Crystal & Space group & Functional & Elastic Debye temperature θ$_{D}$ [K] & observed \\
\hline
MgY2ZrN4 & I-42m & PBEsol & 377.8 & - \\
Ca2PtAu5Al4 & Cmmm & PBEsol & 264.1 & - \\
SrN$_{3}$I & P2$_{1}$/m & PBEsol & 252.1 & - \\
YPd$_{2}$Al & R-3m & PBEsol & 287.1 & - \\
AgSnCl$_{3}$ & P1 & PBEsol & 95.51 & - \\
TiCrRu2Ir4 & P4/mmm & PET-OMat-S (machine-learned potential) & 447.2 & - \\
BaCaPd$_{2}$Al$_{4}$ & Amm2 & PBEsol & 308.1 & - \\
Li2CdBr4 & P-42m & PBEsol & 132.1 & - \\
ZrInSeS & R3m & PBEsol & 234.4 & - \\
CuZnHgBS4 & I-4 & HSEsol & 348.7 & - \\
CaLaSe$_{2}$ & R-3m & PBEsol & 284.7 & - \\
Li2YSbSe4 & P2/m & PET-OMAD-S (machine-learned potential) & 265.1 & - \\
Fr2SnCl4 & I4/mmm & HISS & 127.5 & - \\
RuAl$_{2}$ & Cmcm & PET-OMAD-S (machine-learned potential) & 541.8 & RuAl2 (orthorhombic TiSi2 type, Fddd): Debye temperature 520 K (ceramic, from elastic constants, ultrasonic pulse echo) \\
LaLuCu$_{2}$O$_{2}$S$_{2}$ & P4mm & PBEsol & 280.6 & - \\
In$_{4}$GaP$_{5}$ & Imm2 & PET-OMAD-S+D3(BJ) (machine-learned potential) & 299.8 & - \\
Ti$_{4}$RhCu & Cmmm & HSE06 & 449.7 & - \\
YNi2Ga & R-3m & PBEsol & 333.4 & - \\
Pt$_{4}$AgTi$_{3}$Cu$_{2}$ & Pmmm & MACE-MPA-0 (machine-learned potential) & 263.5 & - \\
Pt$_{2}$CuAl & Pmmm & PET-MAD-S 1.6 (machine-learned potential) & 322.8 & - \\
Mg$_{2}$AgInTe$_{4}$ & I-42m & PBEsol & 167.1 & - \\
Cs$_{2}$TeCl$_{4}$Br$_{2}$ & I4/mmm & HISS & 119.0 & - \\
KTlS & P21/m & LDA & 156.4 & - \\
InGa$_{2}$Sb$_{3}$ & C222$_{1}$ & PBEsol & 230.2 & - \\